Simulation summary

At the DFT-PBEsol level, wurtzite ZnS shows a conduction-band effective mass of 0.17 m0. Experimentally, it has an electron mass of 0.28 m_e (experimental value quoted from Madelung's 1992 compilation).